We ran WC on ordered W0.5Mo0.5PI [P-6m2] (remark: doubtful: it includes the strain energy of another functional's geometry) and found that its heat of formation is 0.09 eV per atom.
We ran DFT-PBEsol on perovskite caesium cadmium fluoride ([110] axis strained uniaxially by -1%) and found that its ρ is 5.635 g/cc, its mean nearest-neighbour (NN) spacing is 2.412 Å, its shortest Cs–X distance (X in the first shell) is 3.130 Å, its longest center-to-vertex distance in the Cs coordination polyhedron is 3.177 Å and its average strain perpendicular to the loading direction is 0.339 %. In experiments on unstrained CsCdF3 (perovskite (cubic), Pm-3m), the density is 5.639 g/cm³ (298 K, X-ray).
When γ-P3N5 [Imm2] (-2.4% biaxial strain in the (001) plane) is calculated with PBE+D3(BJ), the CBM effective mass is 1.06 m₀.
We ran HSE06@PBE on SnSi2S6 [C2] and found that its calculated band-gap energy is 2.41 eV.
We ran DFT-r2SCAN on SiGe [R-3m] (+1.5% uniaxial strain along [0001]) and found that its calculated band-gap energy is 0.51 eV. In the lab, Si0.5Ge0.5 (alloy, amorphous) shows an optical gap of 1.45 eV (film, hydrogenated a-Si,Ge:H, about 50 at.% Ge, glow discharge, Tauc plot).
When LuYAl2O6 [Imm2] is calculated with DFT-PBEsol, the heat of formation is -3.37 eV per atom.
When Cu2TlTe2 [I4/mmm] is calculated with SevenNet-0 (machine-learned potential), the average volume per atom is 25.1 A^3/atom.
We ran DFT (LDA) on ZrSi (zirconium monosilicide) [Cmmm] and found that its average volume per atom is 17.1 A^3/atom. As measured, ZrSi (Cmcm) has a volume of 17.49 Å³/atom (diffraction).
We ran vdW-DF-C09 on ordered WSe1.5Te0.5 [P-3m1] and found that its harmonic average of the effective mass of holes over crystal directions is 1.339 m₀.
When alpha-tungsten monoboride ([001] axis strained uniaxially by -3%) is calculated with PET-OMAD-S (machine-learned potential), the average volume per atom is 10.2 A^3/atom. When unstrained WB (I41/amd) is measured, the volume is 10.27 Å³/atom (diffraction).
When SnPtS4 [C2/m] (+2% biaxial strain in the (100) plane) is calculated with PBE+D3(BJ), the longest center-to-vertex distance in the S coordination polyhedron is 2.604 Å and the perpendicular strain ε⊥ along the (100) normal is -2.978 %.
When NaPb [P4/mmm] is calculated with DFT-PBEsol, the average volume per atom is 27.3 A^3/atom. Experimentally, NaPb (I41/acd) has a volume of 31.04 Å³/atom (diffraction).
We ran MACE-MPA-0 (machine-learned potential) on RbMg4LaAs4 [P2/m] and found that its lowest zone-centre optic mode frequency (negative when imaginary) is 60.16 cm-1.
We ran DFT-PBE on Mn2Al2PbSn [P4mm] and found that its density of states within about 0.2 eV of the Fermi energy is 0.623 states/eV per atom, its spin polarisation in the vicinity of the Fermi level is -58.64 % and its largest atomic spin magnetic moment is 1.762 μB.
When InGa2Al3Sb6 [Pm] is calculated with DFT-PBEsol, the harmonic average of the effective mass of holes over crystal directions is 0.098 m₀.
When Eu2Ni5Cu5 [Pmmm] is calculated with PBE+U, the largest atomic spin magnetic moment is 6.710 μB.
When NaZnHBr2 [Pmmm] is calculated with HSE06@PBE, the calculated band-gap energy is 2.67 eV.
When ordered Mg0.5Zn0.5O [Cmmm] (initial structure: Cmmm, form 1) is calculated with DFT (LDA) (remark: without LO-TO splitting), the highest Γ-point phonon frequency is 615 cm-1.
When LuGaYN3 [Imm2] is calculated with HSE06@PBE, the calculated band-gap energy is 2.29 eV.
We ran DFT-r2SCAN on InBP2 [P3m1] and found that its heat of formation is 0.08 eV per atom.
We ran DFT-PBE on a nanosheet of ordered MoSe0.5S1.5 (biaxially strained in plane by +0.8%) and found that its CBM effective mass is 0.45 m₀.
When YSc2In2N5 [R-3m] is calculated with MACE-MPA-0 (machine-learned potential), the heat of formation is -0.99 eV per atom.
When ordered Na0.5Li0.5Cl0.5Br0.5 [R3m] ([0001] axis strained uniaxially by -1.5%) is calculated with HSE06@PBE, the calculated Eg^dir is 5.670 eV.
When half-Heusler LaPtBi [F-43m] is calculated with DFT-r2SCAN, the average volume per atom is 27.8 A^3/atom.